Computed values

ZnGaGeN3 in P2, monoclinic (without spin polarization) was studied in hybrid DFT (HSE06), where its theoretical minimum direct band gap equals 2.11 eV and its D_calc equals 6.07 g/cc. As measured, ZnGaGeN3 (alloy, P63mc) has a band gap of 3.03 eV (diffuse reflectance).
Within DFT (r2SCAN), NaSr2Ta3O9 in P-3c1 is found to have a ΔH_f of -3.07 eV/atom.
Within DFT (r2SCAN), HfReB4 in Pbam, orthorhombic is found to have a total magnetic moment per atom of 0.00 μB per atom.
Within DFT (r2SCAN), a (102)-oriented CaRh2P2 surface in I4/mmm, tetragonal is found to have a surface energy σ of 0.93 J m⁻².
a (210)-oriented ordered Cd0.5Zn0.5S surface in Pna2_1, orthorhombic was studied in r2SCAN+rVV10, where its surface energy σ equals 0.59 J m⁻².
Tl2Sn2S5 in C2/c, monoclinic was studied in r2SCAN+rVV10, where its modulus of elasticity in shear equals 15 GPa and its Young's modulus equals 40 GPa.
NbPtGa in F-43m, cubic was studied in hybrid DFT (HSE06), where its theoretical energy band gap equals 1.07 eV.
NbTeS4 in P-1, triclinic (wavelength: 633, thickness: 10) was studied in DFT (r2SCAN), where its CIE b* equals 2, its C* (CIE L*C*h) equals 7, its flat-surface absorptance averaged over the solar spectrum equals 62 %, its daylight transmittance at a film thickness of 10 nm equals 71 %, its width of the photon-energy range with indefinite permittivity equals 1.07 eV and its variation of reflectance R with polarisation at 633 nm equals 33 points.
Within DFT (r2SCAN), wurtzite BAs in P6_3mc, hexagonal is found to have a theoretical energy band gap of 1.33 eV. Measurements on BAs (zincblende, F-43m) find a band gap of 1.82 eV.
Within HSE06+D3, HfO2 in R-3 is found to have a total magnetic moment per atom of 0.00 μB per atom.
KH in P6_3/mmc, hexagonal was studied in hybrid DFT (HSE06), where its theoretical minimum direct band gap equals 4.58 eV.
Zn3Ge2 in R-3c, rhombohedral was studied in DFT (r2SCAN), where its total magnetic moment per atom equals 0.00 μB per atom.
a (110)-oriented MgAu2O4 surface in I4_1/a, tetragonal was studied in DFT (r2SCAN) (remark: may be polar), where its surface energy σ equals 1.38 J m⁻².
(SF3)(BF4) in P2_13, cubic was studied in r2SCAN+rVV10, where its ΔH_f equals -2.37 eV/atom. Measurements on (SF3)(BF4) (phase not stated) find a formation enthalpy of -2025 kJ/mol (298 K).
a (310)-oriented Rh4Zn3Al surface in Im-3m, cubic was studied in DFT-PBEsol, where its surface energy σ equals 2.40 J m⁻².
Within DFT (r2SCAN), RbHgCd2Te3 in P4_2/mnm, tetragonal is found to have a modulus of elasticity in shear of 8 GPa and a Young's modulus of 22 GPa.